Computed values

Mn2Pt3Ni3 in Pmmm
functional: DFT-r2SCAN
magnetic moment: 1.3 μB per atom

epsilon-dititanium nitride
functional: DFT-PBE
volume: 12 Å³ per atom
lab value: volume 12.37 Å³/atom (diffraction)

monoclinic Ni3Sn2Sb2 in Cm
functional: PET-OMat-S (machine-learned potential)
elastic Debye temperature: 278.4 K

orthorhombic AgCuPdSn in Pmn21
functional: DFT-PBEsol
volume: 16 Å³ per atom

V2GaP in P63/mmc
functional: SCAN
remark: doubtful: it includes the strain energy of another functional's geometry
formation energy: -0.4 eV per atom

hexagonal Ta6BSi2 in P-62m
functional: DFT-PBE
volume: 16 Å³ per atom

cubic FeMo in Pm-3m, 1/1 SL
functional: DFT-PBE
density: 9.269 g/cm³
mean distance to the nearest neighbour: 2.604 Å
lattice constant a: 3.007 Å
mean distance from Mo to its 8 nearest neighbours: 2.604 Å
mean distance from Fe to its 8 nearest neighbours: 2.604 Å
lab value: FeMo (P42/mnm): density 9 g/cm³

orthorhombic YMnCo in Imma
functional: DFT-PBE
calculated band gap: 0.0 eV